Computed values

formula  space group  system  functional  remark  result  experiment
cubic ordered MgS0.25Se0.75  Pm-3m  pressurized to 12 GPa  DFT-r2SCAN  -  lowest ω_opt(Γ) (< 0 if imaginary) 97.59 1/cm; lattice thermal conductivity (κ_xx + κ_yy + κ_zz)/3 at 300 K 23.86 W/mK; average lattice thermal conductivity of the isotopically pure crystal at 300 K 25.09 W/mK  -
V3W5  Im-3m  on the lattice of Nb3W5  DFT-r2SCAN  -  mean NN distance 2.781 Å; ⟨d⟩ from the V site to its 8 NNs 2.781 Å  -
MgHg2Zn3S6  P3m1  at 2 GPa  DFT-PBEsol  -  V/N 21.1 Å3/atom  -
hexagonal MoAl5  P6322  -  DFT (LDA)  -  density of states within about 0.4 eV of the Fermi energy 0.195 states/eV per atom  -
Sc2O3  Pbcn  -  DFT-PBEsol  -  static dielectric constant 25.4  Sc2O3 (bixbyite, Ia-3): static permittivity 14
monoclinic SrGa4O7  C2/c  -  DFT-HSE06  -  computed band gap 4.37 eV  -
PbSn3Te2Se2  Cmmm  -  DFT-PBEsol  -  bulk modulus B_0 50 GPa  -
cubic Be4Se3O  P-43m  -  DFT (LDA)  -  bulk modulus B_0 103 GPa  -
orthorhombic CaZn2O3  Immm  -  DFT-PBEsol  -  lowest ω_opt(Γ) (< 0 if imaginary) -125.1 1/cm  -
tetragonal Lu3Ni2O6  I4/mmm  -  DFT-PBEsol  -  V/N 11.2 Å3/atom  -
orthorhombic PtSi  Pnma  -  PET-MAD-S 1.6 (machine-learned potential)  -  V/N 15.2 Å3/atom  volume 14.79 Å³/atom (diffraction)
AgLiHgSiTe4  I-4  -  DFT-PBEsol  -  V/N 30.0 Å3/atom  -
tetragonal Si5CGe4  I-4m2  -  DFT-PBEsol  -  E_f 0.20 eV per atom  -
orthorhombic Sr2CuAgF8  Fmmm  -  HSEsol  -  computed band gap 2.75 eV  -
trigonal Mg2ZnO3  P3m1  -  PET-OMat-S (machine-learned potential)  -  lattice thermal conductivity (κ_xx + κ_yy + κ_zz)/3 at 300 K 31.59 W/mK; lattice thermal conductivity perpendicular to the c axis at 300 K 38.89 W/mK; c-axis lattice thermal conductivity at 300 K 16.98 W/mK; average lattice thermal conductivity of the isotopically pure crystal at 300 K 33.93 W/mK  -
cubic Y3SnC  Pm-3m  in the unit cell of Y3PbC  WC  -  computed band gap 0.00 eV  -
tetragonal bismuth oxyselenide  I4/mmm  sheared by +1.2% between the [100] and [001] axes  PET-OMat-S (machine-learned potential)  -  elastic strain energy 0.080 meV per atom; τ_shear 0.101 GPa  -
rhombohedral In5NP2As2  R3m  pressurized to 3 GPa  DFT-PBEsol  -  computed band gap 0.00 eV  -
orthorhombic Au5Ag  Cmmm  uniaxial [010] strain of -0.5%  DFT-r2SCAN  -  maximum first-shell Ag–neighbour separation r_max 2.915 Å; average transverse strain 0.226 %  -
rock salt gallium monotelluride  -  uniaxial [111] strain of -2%  DFT-r2SCAN  -  V/N 25.0 Å3/atom  unstrained GaTe (C2/m): volume 29.94 Å³/atom (diffraction)
monoclinic CsRbYInO4  P2/m  -  DFT-PBEsol  -  bulk modulus B_0 89 GPa  -
rock salt lead monoselenide  -  sheared by +5.4% between the [001] and [110] axes  MN12-SX  -  computed band gap 0.75 eV  unstrained PbSe (cubic, Fm-3m): band gap 0.27 eV (300 K)
tetragonal NaBZrO4  I-4  -  HISS  -  computed E_g (direct) 6.869 eV; hole eff. mass (directional harmonic avg.) 2.761 m_e; Hill shear modulus 30.90 GPa; Hill-averaged Young's modulus 78.60 GPa; single-crystal elastic constant C11 112.5 GPa; single-crystal elastic constant C12 32.58 GPa  -
tetragonal LaIn2Al  P4/mmm  -  optB88-vdW  doubtful  mean Fermi velocity ⟨v_F⟩ 6.477 10⁵ m/s  -
orthorhombic Ba3La  Cmmm  -  HISS  without LO-TO splitting  highest Γ-point phonon frequency 77 1/cm  -
orthorhombic RbCsNa2SeS  Imm2  -  DFT-r2SCAN  -  mass density 3.368 g/cc; mean NN distance 3.093 Å; unit-cell parameter a 6.851 Å; unit-cell parameter b 6.868 Å; length of lattice vector c 15.73 Å; ⟨d⟩ from the Cs site to its 9 NNs 3.648 Å  -
orthorhombic MgZn2O3  Imm2  -  optB86b-vdW  -  E − E(P-3m1) -22.90 meV per atom  -
hexagonal lead monotelluride  P63/mmc  -  DFT-r2SCAN  -  V/N 35.4 Å3/atom  PbTe (Fm-3m): volume 29.18 Å³/atom (diffraction)
orthorhombic HfMoZrCN2  Cmcm  -  PET-OMat-S (machine-learned potential)  -  bulk modulus B_0 254 GPa  -
In3GaP2Sb2  C2  +1% biaxial strain in the (100) plane  GW (G0W0 from r2SCAN)  -  computed band gap 0.72 eV  -
cubic Co3Ni  Pm-3m  -  HSEsol  -  computed band gap 0.00 eV  -
La2YScO6  P1  -  DFT-HSE06  -  mass density 5.414 g/cc; mean NN distance 2.192 Å; unit-cell parameter a 6.768 Å; unit-cell parameter b 6.777 Å; length of lattice vector c 6.807 Å; average distance from Y to its 6 nearest neighbors 2.309 Å  -